First-principles data

CrMn₂SbO₆ [No. 14] by PBEsol (remark: not the ground state) -> highest spin moment of any atom 4.210 μ_B [measured: ordered moment 4.8 μB (for Mn, 2 K, neutron powder diffraction)]
cesium nickel bromide [No. 194] by LDA -> highest spin moment of any atom 1.333 μ_B